(H3O)K3(HSO4)4 in P1 was studied in r²SCAN+rVV10, where its net spin moment equals 0.00 μB/atom. Within r2SCAN meta-GGA, Sr2Ni3Se2 in R-3m is found to have a volume of 21.1 A^3/atom. M-TaYO4 in C2/c, no. 15 was studied in DFT (PBE), where its ρ_calc equals 7.37 g/cm3, its energy relative to the most stable decomposition products equals -51 meV/atom and its cohesion energy equals 7.39 eV atom⁻¹. Experimentally, TaYO4 (phase not stated) has a density of 7.5 g/cm³ (Nb-activated phosphor). KTaO2 (potassium tantalum oxide) in R-3m, no. 166 was studied in HSE06 hybrid DFT, where its calculated energy gap equals 2.19 eV. Within r²SCAN+U, TiO2(B) is found to have a ρ_calc of 3.70 g/cm3 and an energy relative to the most stable decomposition products of 7 meV/atom. In experiments on it, the density is 3.73 g/cm³ (TiO2(B), monoclinic). Within r2SCAN meta-GGA, the Ni-Mn-In compound Ni2MnIn in Fm-3m, no. 225 is found to have a highest magnetic moment on any atom of 3.85 μB, a magnetization of 1.03 T, an absolute spin polarisation at the Fermi level of 58 % and a ferromagnetic stabilization energy relative to the lowest competing magnetic order of 31 meV per magnetic atom. Measurements on it find an ordered moment of 3.7 μB (for Mn, 15 K, XMCD) and a saturation moment per atom of 1.1 μB. V3O2F4 in C2, no. 5 was studied in r²SCAN+rVV10, where its ρ_calc equals 4.31 g/cm3, its energy relative to the most stable decomposition products equals 0 meV/atom, its cohesion energy equals 5.69 eV atom⁻¹ and its total density of states (TDOS) at EF equals 0.11 per eV per atom. Within r²SCANh, Mg7Al2O10 (magnesium aluminum oxide) in P2/m, no. 10 is found to have a calculated direct band gap of 6.04 eV and a ρ_calc of 3.63 g/cm3. Within r2SCAN meta-GGA, LiMnTe2 in P-3m1 is found to have a formation enthalpy of -0.71 eV atom⁻¹. RuClF4 in C2/m, no. 12 was studied in r²SCAN+rVV10, where its formation enthalpy equals -1.65 eV atom⁻¹. NaV2F6 (sodium vanadium fluoride) in C2/m, no. 12 was studied in PBE+U, where its formation enthalpy equals -3.13 eV atom⁻¹. CsF3 in R-3m was studied in PBE0, where its formation enthalpy equals -1.34 eV atom⁻¹. RbMnBr3 (rubidium manganese bromide) in Cmcm, no. 63 was studied in r²SCAN+U, where its net spin moment equals 0.00 μB/atom. the Mn-Ni-Pd compound Mn2NiPd in I4/mmm, no. 139 was studied in r2SCAN meta-GGA, where its calculated energy gap equals 0.00 eV. SrCrB2O6 in R-3, no. 148 was studied in r²SCAN+rVV10, where its ρ_calc equals 3.94 g/cm3, its energy relative to the most stable decomposition products equals 94 meV/atom and its cohesion energy equals 6.23 eV atom⁻¹. Within HSEsol, RbTlTe2 (rubidium thallium telluride) in I4/mcm, no. 140 is found to have a net spin moment of 0.00 μB/atom. Within r2SCAN meta-GGA, the Pd-In compound Pd4In in I4/m, no. 87 is found to have a bulk elastic modulus of 166 GPa. Rb2NaOsO6 (rubidium sodium osmium oxide) in Fmm2, no. 42 was studied in r²SCANh, where its net spin moment equals 0.00 μB/atom. Within DFT (PBE), ZrMoP in P-62m is found to have a volume of 16.0 A^3/atom. Within r2SCAN meta-GGA, Heusler BiPd2Gd is found to have a volume of 20.8 A^3/atom. Cu2SiSe3 in Cc, no. 9 was studied in DFT (PBE), where its calculated energy gap equals 0.21 eV. Within rev-vdW-DF2, ordered ThSe0.5S1.5 in P21/m, no. 11 is found to have a weight loss as sulfur in the first decomposition step of 1.5 %. Ca2TiS4 (calcium titanium sulfide) in Cmmm, no. 65 was studied in r2SCAN meta-GGA, where its volume equals 24.0 A^3/atom. 1T-MnO2 in P-3m1 was studied in r²SCAN+U+rVV10, where its formation enthalpy equals -1.77 eV atom⁻¹. When MnO2 (phase not stated) is measured, the formation enthalpy is -520 kJ/mol (298 K). RbGd2F7 (rubidium gadolinium fluoride) in P4/mbm, no. 127 was studied in DFT (PBE), where its volume equals 17.7 A^3/atom. Within r²SCAN+rVV10, ordered Sn1.8Si3.2O6S4 in C2, no. 5 is found to have a volume of 18.2 A^3/atom. Within DFT (PBE), CuAuO2 in C2/m is found to have a volume of 13.9 A^3/atom. Within r²SCAN+rVV10, K3TaS4 in P-43m is found to have a calculated direct band gap of 3.67 eV. Within r²SCAN+U, MnAlF5 (manganese aluminum fluoride) in Cmcm, no. 63 is found to have a highest magnetic moment on any atom of 4.19 μB, a magnetization of 0.00 T and a ferromagnetic stabilization energy relative to the lowest competing magnetic order of -1 meV per magnetic atom. Experimentally, MnAlF5 (phase not stated) has an ordered moment of 4.05 μB (for Mn, 1.2 K). Within r2SCAN meta-GGA, LaCoAlCmO6 in R3 is found to have a ρ_calc of 8.76 g/cm3, an energy relative to the most stable decomposition products of 13 meV/atom and a cohesion energy of 6.32 eV atom⁻¹. Within r²SCAN+rVV10, CsRbSe (cesium rubidium selenide) in R-3m, no. 166 is found to have a volume of 45.4 A^3/atom. Within r2SCAN meta-GGA, CuNi2S4 in Fd-3m is found to have a net spin moment of 0.14 μB/atom.